DFT results

We ran r2SCAN on rock-salt cesium chloride and found that its unit cell dimension a is 7.008 Å. When it is measured, a = 7.02 Å (halite type, high-temperature phase).

When rock-salt scandium monosulfide is calculated with rev-vdW-DF2, the V/N is 17.4 A^3/atom. In the lab, it shows a volume of 17.23 Å³/atom (diffraction).

When the neutral Ca vacancy in calcite (calcium carbonate) (40-atom cell, from the pure elements) is calculated with MACE-MPA-0 (machine-learned potential), the formation energy is 8.81 eV.

We ran r2SCAN on Mg6Sb3As (R-3m) and found that its electron effective mass m* is 0.26 m0.

When a sheet of ordered Hf$_{0.5}$Zr$_{0.5}$S$_{2}$ (C2/m, no. 12) (1 layer) is calculated with PBEsol, the ionization energy is 6.40 eV.

We ran PBEsol on CoPd (R$\bar{3}$m, no. 166) and found that its magnetic moment is 1.07 Bohr magnetons per atom. Experiment gives CoPd (phase not stated) a saturation moment per atom of 1.16 μB.

When the (001) surface of TaMo$_{2}$ (Cmcm, no. 63) (4.5 Å film) is calculated with PBEsol, the calculated band gap is 0.00 eV.

When Na$_{2}$BiSbO$_{6}$ (R3, no. 146) is calculated with PBE, the Hill-averaged shear modulus G$_{H}$ is 29.89 GPa, the Hill-averaged Young's modulus is 77.59 GPa, the highest zone-center phonon frequency of the computed cell is 598.7 cm^-1, the mixing energy relative to NaSbO$_{3}$ and NaBiO$_{3}$ in the R$\bar{3}$ structure is 2.562 meV/atom, the Poisson's ratio from the Hill-averaged bulk and shear moduli is 0.298 and the longitudinal acoustic velocity (polycrystalline average) is 4.360 km s⁻¹.

When the (010) surface of ordered Ga$_{0.5}$Al$_{0.5}$Sb (Pmc2$_{1}$, no. 26) (22.7 Å film) is calculated with PBE+D3(BJ), the ionization energy is 4.46 eV.

We ran MACE-MPA-0 (machine-learned potential) on the neutral S vacancy (next to 2 Cd and 2 Co) in Cd$_{3}$CoS$_{4}$ (Amm2, no. 38) (32-atom cell, from the pure elements) and found that its formation energy is 2.38 eV.

When In$_{4}$Ga$_{6}$ScAlN$_{12}$ (Cm, no. 8) is calculated with MACE-MPA-0 (machine-learned potential), the Hill-averaged shear modulus G$_{H}$ is 61.28 GPa, the Hill-averaged Young's modulus is 158.3 GPa, the highest zone-center phonon frequency of the computed cell is 684.3 cm^-1, the mixing energy relative to In$_{2}$Ga$_{3}$AlN$_{6}$ and In$_{2}$Ga$_{3}$ScN$_{6}$ in the Pm structure is 2.375 meV/atom, the Poisson's ratio from the Hill-averaged bulk and shear moduli is 0.291 and the longitudinal acoustic velocity (polycrystalline average) is 5.959 km s⁻¹.

We ran PBEsol on a sheet of Pt$_{6}$TeSe$_{10}$S (remark: doubtful) and found that its CBM depth below vacuum is 4.34 eV.

When cubic aluminum arsenide is calculated with PBEsol, the calculated minimum direct band gap is 1.896 eV. Experimentally, it has a smallest direct gap of 2.9 eV (zinc blende, photoresponse of surface barrier contact).

When PtNiGeSi (Pmn2$_{1}$, no. 31) is calculated with PW91, the electronic density of states near the Fermi level (within about 0.2 eV) is 0.290 states/eV per atom.

When the (11$\bar{2}$0) surface of HfMoN$_{2}$ (P$\bar{6}$m2, no. 187) (7.3 Å film) is calculated with LDA, the electronic density of states near the Fermi level (within about 0.2 eV) is 0.438 states/eV per atom.

We ran PBEsol on the neutral Al vacancy (site 1 of 2) in ordered In$_{0.5}$Ga$_{0.5}$AlO$_{3}$ (R3, no. 146) (40-atom cell) and found that its net spin magnetic moment per cell is 3 μB and its largest atomic spin magnetic moment is 0.344 μB.

We ran r2SCAN on the (010) surface of PtPd$_{3}$Ni$_{2}$Si$_{3}$ (Amm2, no. 38) (21.1 Å film) and found that its WF is 4.72 eV.

We ran PBEsol on Mg$_{3}$CdZn$_{2}$O$_{6}$ (Cm, no. 8) and found that its mean separation ⟨d⟩ between magnesium and its 6 closest neighbors is 2.149 Å and its mean separation ⟨d⟩ between cadmium and its 6 closest neighbors is 2.247 Å.

We ran PBE+D3(BJ) on a (0001) film of potassium metal (about 8 Å thick) and found that its electronic density of states near the Fermi level (within about 0.2 eV) is 0.767 states/eV per atom.

We ran r2SCAN on the (11$\bar{2}$0) surface of NiCu (P$\bar{6}$m2, no. 187) (6.2 Å film) and found that its electronic density of states near the Fermi level (within about 0.2 eV) is 0.818 states/eV per atom, its degree of spin polarisation around E$_{F}$ is -59.64 % and its largest atomic spin magnetic moment is 0.803 μB.

When Fe incorporated on the Cd sublattice (site 2 of 2) in AgCd$_{2}$AlTe$_{4}$ (Amm2, no. 38) (12.5% Fe) is calculated with PBEsol, the net spin magnetic moment per cell is 3.926 μB and the largest atomic spin magnetic moment is 3.056 μB.

We ran PBE on the (100) surface of ordered In$_{0.5}$Ga$_{0.5}$Sb (Pmn2$_{1}$, no. 31) (8.9 Å film) and found that its ionization energy is 4.55 eV.

When the (110) surface of MoGeSi (I4mm) (9.2 Å film) is calculated with PBEsol, the surface energy σ is 2.17 J/m².

When SnSSe (P3m1) is calculated with PBE+D3(BJ), the unit cell dimension a is 3.752 Å and the c-axis lattice parameter is 11.86 Å.